Pt$_{2}$Cu$_{2}$AsPS$_{4}$ (space group No. 8), pressure: 12 GPa; r²SCAN; lowest ω$_{opt}$(Γ) (< 0 if imaginary) 83.78 cm⁻¹
InAl$_{2}$NAs$_{2}$ (space group No. 44), biaxially strained by -0.75% in the (100) plane; r²SCAN; volume 19 A^3/atom
MoNi (space group No. 129), same cell size and shape as TaNi; GGA-PBEsol; density of states within about 0.2 eV of the Fermi energy 1.443 states/eV per atom; mean Fermi speed 2.031 10⁵ m/s
NaIF$_{6}$ (space group No. 148); GGA-PBEsol; volume 15 A^3/atom
KLiCdO2 (space group P3m1); MS-PBEl; volume 15 A^3/atom
TiSe$_{2}$Br$_{2}$ (space group No. 12), same cell size and shape as ZrSe$_{2}$Br$_{2}$; rVV10; lowest ω$_{opt}$(Γ) (< 0 if imaginary) 48.96 cm⁻¹
Ag$_{2}$TlGaO$_{4}$ (space group No. 164); r²SCAN; lowest ω$_{opt}$(Γ) (< 0 if imaginary) 19.70 cm⁻¹
SrMgZnAl$_{2}$ (space group No. 44); r²SCAN; density ρ 3.377 g/cm³; average distance from each atom to its closest neighbor 2.788 Å; lattice parameter a 4.410 Å; lattice parameter b 4.459 Å; c lattice constant 11.56 Å; mean distance d$_{avg}$ of the 5 nearest atoms from the Zn site 2.686 Å
gallium monoarsenide (space group No. 36); r²SCAN; volume 23 A^3/atom; vs experiment: GaAs (F-43m): volume 22.59 Å³/atom (diffraction)
cubic ReO3 (space group Pm-3m), +1.5% uniaxial strain along [111]; r²SCAN; density of states within about 0.2 eV of the Fermi energy 0.217 states/eV per atom; mean Fermi speed 8.826 10⁵ m/s; isotropically averaged Drude plasma energy 5.839 eV; intraband plasma frequency ω$_{p}$ (E ∥ ab) 5.805 eV; c-axis Drude plasma frequency 5.906 eV; ρ$_{0λ}$ averaged over transport directions 13.03 10⁻¹⁶ Ω m²; vs experiment: ReO3 (Pm-3m): plasma energy 5.5 eV (by Drude analysis of optical data, on a bulk sample)
VS2 (space group R-3m); rVV10; lowest ω$_{opt}$(Γ) (< 0 if imaginary) 183.0 cm⁻¹
ordered NaSn$_{0.5}$Ge$_{0.5}$Cl$_{3}$ (space group No. 146), same cell size and shape as Na$_{2}$SnGeBr$_{6}$; HISS (remark: doubtful: a control may not isolate what it is meant to, or may not be quite as described; without LO-TO splitting); top zone-centre optical mode 319 cm⁻¹
LiRuO3 (space group P21/m); MACE-MPA-0 (machine-learned potential) (remark: doubtful: it relaxed to a cell whose proportions differ from the given one's by over 8%); ΔE$_{f}$ -1.4 eV per atom
cubic perovskite strontium ferrate(IV) (space group No. 221); TM; volume 11 A^3/atom
MgCuPdZn (space group No. 216); r²SCAN-L; volume 14 A^3/atom
InHCl$_{2}$ (space group No. 166); GGA-PBEsol; volume 31 A^3/atom
Y$_{2}$Sc$_{6}$C (space group No. 225); GGA-PBEsol; density of states within about 0.2 eV of the Fermi energy 1.683 states/eV per atom; G$_{Hill}$ 20.73 GPa; Young's modulus (Voigt–Reuss–Hill average) 54.69 GPa; C11 63.41 GPa; C12 43.88 GPa; C44 34.13 GPa
Cs$_{3}$PS$_{3}$ (space group No. 160), uniaxial strain ∥ [1$\bar{1}$00]: -0.75%; GGA-PBEsol; volume 32 A^3/atom
Pt$_{4}$P$_{3}$N$_{5}$ (space group No. 146); MACE-MPA-0 (machine-learned potential); transverse elastic wave velocity in the polycrystal 1.963 km/s; elastic Debye temperature θ$_{D}$ 282.3 K
ordered In$_{0.5}$Al$_{2.5}$N$_{2}$P (space group No. 146); TM; theoretical smallest direct gap 1.951 eV
CaNi$_{3}$ZnAl (space group No. 10), uniaxial strain ∥ [100]: -1.5%; r²SCAN (remark: without LO-TO splitting); top zone-centre optical mode 374 cm⁻¹
Al5P3Sb2 (space group I-4m2); HSEsol; theoretical bandgap energy 1.3 eV
MoRuGe (space group No. 187); GGA-PBEsol; theoretical bandgap energy 0.0 eV
Ca$_{2}$LaNi (space group No. 99); r²SCAN; density of states within about 0.2 eV of the Fermi energy 0.898 states/eV per atom; mean Fermi speed 2.800 10⁵ m/s; isotropically averaged Drude plasma energy 3.034 eV; intraband plasma frequency ω$_{p}$ (E ∥ ab) 3.142 eV; c-axis Drude plasma frequency 2.804 eV; ρ$_{0λ}$ averaged over transport directions 20.95 10⁻¹⁶ Ω m²
ZrMo5 (space group P4/mmm); r²SCAN (remark: without LO-TO splitting); top zone-centre optical mode 268 cm⁻¹
ordered CuIn$_{0.5}$Ga$_{0.5}$Se$_{2}$ (space group No. 82); HSE; theoretical bandgap energy 1.1 eV
BaAl2O4 (space group P6322), -1.5% uniaxial strain along [1-100]; r²SCAN (remark: without LO-TO splitting); top zone-centre optical mode 968 cm⁻¹
Nb$_{5}$In (space group No. 123); GGA-PBEsol; lowest ω$_{opt}$(Γ) (< 0 if imaginary) 88.64 cm⁻¹; ab-plane electron-phonon resistivity at 300 K 20.82 μΩ·cm; ρ$_{c}$ (phonon-limited, 300 K) 43.02 μΩ·cm; λ 0.521; average distance an electron travels between collisions at 300 K 5.012 nm
AgCuAl$_{2}$Se$_{4}$ (space group No. 82); LC-ωPBE (remark: without LO-TO splitting); top zone-centre optical mode 393 cm⁻¹
ordered Sc$_{0.4}$In$_{0.4}$Al$_{0.2}$N (space group No. 166); MACE-MPA-0 (machine-learned potential) (remark: without LO-TO splitting); top zone-centre optical mode 642 cm⁻¹
barium hexafluoroiridate(IV) (space group No. 166), biaxially strained by +1.5% in the (11$\bar{2}$0) plane; SevenNet-l3i5 (machine-learned potential); strain energy per atom 1.656 meV per atom; mean in-plane normal stress in the tension-positive convention 1.065 GPa
Mn$_{2}$IrIn (space group No. 216); r²SCAN (remark: not the ground state); magnetic moment 2.0 μB/atom